Simulation summary

Within r2SCAN, Li3NbO4 (I4/mmm) (at 9 GPa) is found to have a theoretical energy gap of 1.57 eV.
Within GFN1-xTB (tight binding), epsilon-TiO is found to have a volume of 10.1 Å3/atom. In the lab, TiO (Fm-3m) shows a volume of 9.89 Å³/atom (diffraction).
Within optB88-vdW, ordered LuInSe₂.₅S₀.₅ (Cm, #8) is found to have a volume of 28.1 Å3/atom.
Within HISS, CoNi7 (Fm-3m) (on the lattice of CoIr7) (remark: doubtful) is found to have a softest optical mode frequency at q = 0 (negative if unstable) of 102.4 1/cm.
Within PET-OMat-S (machine-learned potential), ordered Sn₀.₁₂₅Si₀.₃₇₅Ge₀.₅ (Pm, #6) is found to have a softest optical mode frequency at q = 0 (negative if unstable) of 67.79 1/cm.
Within HSE06, TiNbO₄ (I4̄m2, #119) (-1% strain applied along the [001] axis) is found to have a net magnetization of 0.15 μ_B/atom.
NaSr2LaSe4 (P2/m) was studied in PBEsol, where its static εr equals 13.9.
BaCaGa (P4/nmm, #129) was studied in PBEsol, where its softest optical mode frequency at q = 0 (negative if unstable) equals 34.95 1/cm, its phonon contribution to the basal-plane electrical resistivity at 300 K equals 28.41 μΩ cm, its phonon-induced electrical resistivity in the c direction at 300 K equals 87.73 μΩ cm, its electron-phonon mass enhancement parameter λ equals 0.365 and its electron mean free path (EMFP) at 300 K equals 5.699 nm.
GaSe (C2/m, #12) was studied in r2SCAN+D3(BJ), where its Γ-point frequency of the computational cell's topmost phonon branch equals 311.2 1/cm.
TlAlPAs (P4̄m2, #115) was studied in PBEsol (remark: without LO-TO splitting), where its highest phonon wavenumber at q = 0 (without LO–TO splitting) equals 394 1/cm.
Within PBEsol, Sn2Ge2PAs3 (C2) is found to have a volumetric mass density of 5.673 g/cc, an average nearest-neighbor distance ⟨dNN⟩ of 2.478 Å, a lattice parameter a of 10.35 Å, a length of lattice vector b of 6.885 Å, a unit-cell edge length c of 6.798 Å and a cell angle beta (conventional cell) of 129.5 °.
Within PBEsol, AgIrS₂ (R3̄m, #166) (remark: doubtful: the gap is so narrow that the bands may be inverted) is found to have a conduction-band effective mass of 0.28 m0.
Mo₂NiSi₂ (P4/mbm, #127) was studied in PET-OMat-S (machine-learned potential) (remark: without LO-TO splitting), where its highest phonon wavenumber at q = 0 (without LO–TO splitting) equals 513 1/cm.
ZnHfN₂ (P3m1, #156) (+1.5% strain applied along the [0001] axis) was studied in r2SCAN, where its volume equals 12.1 Å3/atom.
PdO2 (R-3m) was studied in optPBE-vdW (remark: doubtful), where its harmonic mean of the directional hole effective masses equals 3.581 m0.
Within PBEsol, BaCa8As6 (R-3) is found to have a conduction-band effective mass of 0.69 m0.